Simulation summary

A sheet of MoSSe (Pnma, no. 62) (1-layer-thick film) was studied in rVV10, where its calculated smallest direct gap equals 1.504 eV.

Within MACE-MPA-0 (machine-learned potential), lanthanum aluminum germanide (I41md, no. 109) is found to have a cell volume per atom of 23.6 Å3/atom. In experiments on LaAlGe (I41md), the volume is 23.23 Å³/atom (diffraction).